First-principles data

SrTa2Si2C (P4/mmm, no. 123); SOGGA11; average volume per atom 18.6 Å³/atom
NbTiSi2 (Amm2, no. 38); rev-vdW-DF2; average volume per atom 15.1 Å³/atom
Ti2GeC (R3m, no. 160); PET-OMat-S (machine-learned potential); average volume per atom 13.5 Å³/atom
TaIrCoNi (I-4m2, no. 119); PBEsol; average volume per atom 13.0 Å³/atom
Nb2Mn (I4/mcm, no. 140); MACE-MPA-0 (machine-learned potential); average volume per atom 16.3 Å³/atom
Ga2Al2PSb2As (C2); WC; average volume per atom 25.0 Å³/atom
Y2PtAl (Amm2); HSE06; average volume per atom 23.7 Å³/atom
Bi2O2Se (I4/mmm); r2SCAN; average volume per atom 18.7 Å³/atom [experiment: volume 18.49 Å³/atom (diffraction)]
Pb3STe2 (P-3m1, no. 164); BEEF-vdW; average volume per atom 33.4 Å³/atom
RuGa2 (Fddd, no. 70), at 3 GPa; PET-OMat-S (machine-learned potential); average volume per atom 14.2 Å³/atom
rhombohedral Ni3C; r2SCAN; average volume per atom 9.6 Å³/atom
LaCu3 (R-3m, no. 166); r2SCAN+SOC; average volume per atom 18.6 Å³/atom
CdHg2ZnS4 (Amm2); Stillinger-Weber (force field); average volume per atom 23.7 Å³/atom
Ni2In3 (P-3m1, no. 164), (11-20) in-plane biaxial strain of +2%; PET-OMAD-S (machine-learned potential); average volume per atom 17.7 Å³/atom [experiment: unstrained Ni2In3 (P-3m1): volume 17.65 Å³/atom (diffraction)]
Ag2B (P6_3/mmc, no. 194); PET-OMat-S (machine-learned potential); average volume per atom 14.4 Å³/atom
stannite Cu2MgSnSe4; PBEsol; average volume per atom 23.6 Å³/atom
Hf4AlPC2 (P-6m2, no. 187); HSE06; average volume per atom 15.9 Å³/atom
HfSiGe2O8 (P2/m, no. 10); PET-OMat-S (machine-learned potential); average volume per atom 10.0 Å³/atom
MgTaRu2 (Fm-3m); PBEsol; average volume per atom 14.8 Å³/atom
MgO2 (Immm, no. 71); MACE-MPA-0 (machine-learned potential); average volume per atom 9.9 Å³/atom
BeAg2SnSe4 (I-4, no. 82); PBEsol; average volume per atom 23.8 Å³/atom
Cs2SnPbSb2 (Pm); HSE06; average volume per atom 42.5 Å³/atom
PdPt2In3 (P-3m1, no. 164); r2SCAN; average volume per atom 17.7 Å³/atom
Y2ScInN4 (P4/mmm, no. 123), (001) in-plane biaxial strain of -1.5%; HSE06; average volume per atom 13.0 Å³/atom